Calculated properties

Within r2SCAN meta-GGA, rammelsbergite (nickel diarsenide) (biaxially strained by +0.8% in the (001) plane) is found to have an atomic volume of 16.4 Å3/atom. In the lab, unstrained NiAs2 (Pnnm) shows a volume of 16.29 Å³/atom (diffraction). Ti4C3N [Pm-3m] (on the lattice of Hf4C3N) was studied in DFT (PBEsol), where its electronic density of states near the Fermi level (within about 0.2 eV) equals 0.277 states/eV per atom. CaZn4Cu [Cmmm] (+1.5% biaxial strain in the (001) plane, other dimensions held) was studied in DFT (PBEsol) (remark: doubtful), where its elastic strain energy equals 3.667 meV atom⁻¹. Within PBE+D3(BJ)-ATM, rutile TiO2 [P42/mnm] (-0.8% uniaxial strain along [001]) (remark: without LO-TO splitting) is found to have a highest optical phonon frequency at Γ of 791 1/cm. Experiment gives unstrained TiO2 (rutile, P42/mnm) a highest zone-centre phonon of 826 cm⁻¹ (Raman). Within r²SCAN+rVV10, NbMoS4 [P-6m2] is found to have an electronic density of states near the Fermi level (within about 0.2 eV) of 0.425 states/eV per atom. Within DFT (PBEsol), the niobium tantalum silicide NbTaSi₂ [Cmmm] is found to have an average band velocity magnitude at EF of 7.346 10⁵ m/s. Sn₄S₄Se₃Te [Pm] (in the W₄S₄Se₃Te lattice) was studied in rev-vdW-DF2, where its calculated bandgap energy equals 0.00 eV. MnSe (manganese(II) selenide) [P4/nmm] was studied in DFT-LDA, where its magnetic moment equals 0.60 μB/atom. Within DFT (PBE), the mercury zinc sulfide HgZnS₂ [P3m1] (remark: without LO-TO splitting) is found to have a highest optical phonon frequency at Γ of 309 1/cm. Within r2SCAN meta-GGA, the titanium molybdenum nitride TiMoN₂ [P6̄] is found to have an electronic density of states near the Fermi level (within about 0.4 eV) of 0.282 states/eV per atom. SnGeSi [Imm2] (+1% [100] uniaxial strain) was studied in PET-OMAD-S (machine-learned potential), where its atomic volume equals 25.4 Å3/atom. the calcium osmium hydride Ca₂OsH₆ [Fm3̄m] was studied in DFT (PBEsol), where its cell parameter a equals 7.149 Å, its density equals 5.026 g/cm3 and its mean nearest-neighbour (NN) spacing equals 1.897 Å. Within AM05, intermetallic CaSnBi₂ [P4/mmm] is found to have an atomic volume of 29.3 Å3/atom. NiMnP₂S₆ [C2] (biaxially strained by +2.4% in the (001) plane) was studied in HSE06 hybrid DFT, where its calculated bandgap energy equals 2.35 eV. SnGeO₄ [Pmn2₁] (biaxially strained by +2% in the (010) plane) was studied in DFT (PBE) (remark: doubtful), where its elastic strain energy equals 7.570 meV atom⁻¹. Ge₃Si [P3m1] (+1.8% [11̄00]/[0001] shear strain) was studied in PBE0, where its calculated bandgap energy equals 1.34 eV.